{"formula": "HfBiZn(110)", "sg": "No. 123", "case": "6.8 Å slab", "xc": "r²SCAN", "remark": "doubtful: the cells may differ in a second way, such as a distortion that only some of them made, so their differences needn't come from the stated change", "work function [eV]": 4.45}
{"formula": "CdZn5O6", "sg": "No. 156", "case": "S_{O} center (site 4 of 6), 1/24 substitution", "xc": "HSE06@PBE", "computed widest gap near the Fermi level [eV]": 1.490, "computed gap between filled and empty levels [eV]": 1.490}
{"formula": "ordered Hf0.5Zr0.5O2", "sg": "No. 115", "case": "neutral V_{O} center (next to 2 Hf), pure-element reservoirs, 24-atom supercell", "xc": "SevenNet-0 (machine-learned potential)", "formation energy [eV]": 6.48}
{"formula": "GeCSn14", "sg": "No. 216", "xc": "PET-MAD-S 1.6 (machine-learned potential)", "shear modulus (Hill average) [GPa]": 19.58, "Young's modulus (Hill average) [GPa]": 51.20, "highest zone-centre vibration of the computed cell [cm⁻¹]": 412.3, "energy of mixing from GeSn7 and CSn7 in the P-43m structure [meV/atom]": 15.61, "Poisson's ratio (Hill average)": 0.307, "Vickers hardness (empirical estimate) [GPa]": 2.956}
{"formula": "antifluorite lithium telluride(311)", "sg": "No. 225", "case": "11.8 Å slab", "xc": "r2SCAN+D3(BJ)", "ionization energy [eV]": 4.83}
{"formula": "Li2AsPSe4", "sg": "No. 1", "xc": "GGA-PBE", "bulk modulus [GPa]": 19}
{"formula": "MoSSe", "sg": "No. 187", "case": "Nb_{Mo} center (next to 6 S), 1/8 substitution", "xc": "MACE-MPA-0+D3(BJ) (machine-learned potential)", "substitution energy [eV]": -0.41}
{"formula": "Al6P2NAs3", "sg": "No. 157", "xc": "GGA-PBE", "hole mass (harmonic mean over directions) [m_e]": 0.317, "shear modulus (Hill average) [GPa]": 46.38, "Young's modulus (Hill average) [GPa]": 117.4, "highest zone-centre vibration of the computed cell [cm⁻¹]": 574.1, "energy of mixing from Al2PAs and Al2NAs in the P3m1 structure [meV/atom]": -35.77, "Poisson's ratio (Hill average)": 0.266}
{"formula": "ordered Zr0.5Ti0.5N(110)", "sg": "No. 123", "case": "4.4 Å slab", "xc": "GGA-PBEsol", "surface energy [J/m²]": 1.52}
{"formula": "ordered Sn0.5Si0.5O2", "sg": "No. 30", "xc": "GGA-PBEsol", "electron effective mass [electron masses]": 0.27}
{"formula": "cobalt metastannate (CoSnO3)", "sg": "No. 148", "xc": "rigid-ion Morse (force field)", "volume [Å³ per atom]": 11.5}
{"formula": "germanium difluoride (GeF2)", "sg": "No. 92", "xc": "GGA-PBE", "formation energy [eV per atom]": -2.09, "expt.": "GeF2 (P212121): formation enthalpy -157.3 kcal/mol, or -2.274 eV/atom (single crystal, 298 K, fluorine bomb calorimetry)"}
{"formula": "ordered Ge0.25Si0.75O2", "sg": "No. 10", "xc": "r²SCAN", "computed widest gap near the Fermi level [eV]": 4.671, "computed gap between filled and empty levels [eV]": 4.671}
{"formula": "B3 titanium carbide(110)", "case": "10.0 Å slab", "xc": "GGA-PBEsol", "surface energy [J/m²]": 2.07, "expt.": "TiC (Fm-3m): mean surface energy 1.19 J/m² (face)"}
{"formula": "IrSn2(111)", "sg": "No. 225", "case": "11.0 Å slab", "xc": "r²SCAN", "work function [eV]": 4.58}
{"formula": "NdLaTe6", "sg": "Amm2", "case": "sheet, 2 layers", "xc": "PBE+D3(BJ)", "mean distance to the nearest neighbour [Å]": 3.151, "height between the outermost atoms [Å]": 22.20, "mean spacing of the layers [Å]": 12.88}
{"formula": "ordered PtSn0.5Si0.5(100)", "sg": "No. 31", "case": "5.4 Å slab", "xc": "GGA-PBEsol", "surface energy [J/m²]": 1.39}
{"formula": "ZrTi2N3", "sg": "Immm", "case": "(010) surface, 8.8 Å film", "xc": "LDA", "computed band gap [eV]": 0.00}
{"formula": "AgNO2", "sg": "Imm2", "case": "sheet, 1 layer", "xc": "HSE06@PBE", "computed band gap [eV]": 2.83}
{"formula": "fluorite-type PtIn2(110)", "case": "9.0 Å slab", "xc": "GGA-PBEsol", "work function [eV]": 4.43}
{"formula": "Re3Ir", "sg": "I4/mmm", "case": "(100) surface, 5.8 Å film", "xc": "GGA-PBEsol", "surface energy [J/m²]": 4.06}
{"formula": "HfSiC2", "sg": "Cm", "case": "under -1.5% of biaxial strain in the (11-20) plane (on the ordered crystal's own axes)", "xc": "PBEsol0", "computed widest gap near the Fermi level [eV]": 2.078, "computed gap between filled and empty levels [eV]": 2.078}
{"formula": "TiW4(0001)", "sg": "No. 166", "case": "9.2 Å slab", "xc": "GGA-PBE", "density of states within about 0.2 eV of the Fermi level [states/eV per atom]": 0.805}
{"formula": "PbZrS2F2", "sg": "P4mm", "case": "sheet, 1 layer", "xc": "PBE+D3(BJ)", "mean distance to the nearest neighbour [Å]": 2.423, "height between the outermost atoms [Å]": 4.853, "lattice constant a [Å]": 3.699}
{"formula": "ordered Hf0.75Zr0.25O2", "sg": "No. 115", "case": "neutral V_{Zr} center, pure-element reservoirs, 48-atom supercell", "xc": "GGA-PBEsol", "formation energy [eV]": 16.56}
{"formula": "Zn4CdS4Se", "sg": "No. 8", "xc": "GGA-PBEsol", "volume [Å³ per atom]": 20.9}
{"formula": "lanthanum iodide (LaI3)", "sg": "No. 148", "xc": "r2SCAN+D3(BJ)", "lattice constant a [Å]": 7.950, "lattice constant c [Å]": 21.11, "density [g/cm³]": 4.480, "mean distance to the nearest neighbour [Å]": 3.172, "mean spacing of the layers [Å]": 7.038, "expt.": "LaI3 (orthorhombic, Cmcm): density 5.6 g/cm³ (298 K)"}
{"formula": "SiGe2S6", "sg": "No. 5", "xc": "WC", "remark": "doubtful: it includes the strain energy of another functional's geometry", "formation energy [eV per atom]": -0.35}
{"formula": "2H-WSSe", "sg": "No. 186", "case": "ultrathin sheet, 3 ML", "xc": "r2SCAN+D3(BJ)", "computed smallest direct gap [eV]": 0.542, "expt.": "WSSe (alloy, P63/mmc): optical gap 1.77 eV (1 layer, micro-photoluminescence peak)"}
{"formula": "ordered PbS0.75Se0.25", "sg": "No. 166", "xc": "SCAN", "remark": "doubtful: it includes the strain energy of another functional's geometry", "formation energy [eV per atom]": -0.62}
{"formula": "ordered Mg0.5Zn0.5O", "case": "(110)-oriented slab, ~8 Å thick ({100} of the parent cubic lattice), outermost Zn replaced by Sn", "xc": "HSE06@PBE", "computed band gap [eV]": 3.11}
{"formula": "CdPTe3", "sg": "R-3", "case": "sheet, 1 layer", "xc": "rev-vdW-DF2", "mean distance to the nearest neighbour [Å]": 2.543, "height between the outermost atoms [Å]": 3.744, "lattice constant a [Å]": 7.043}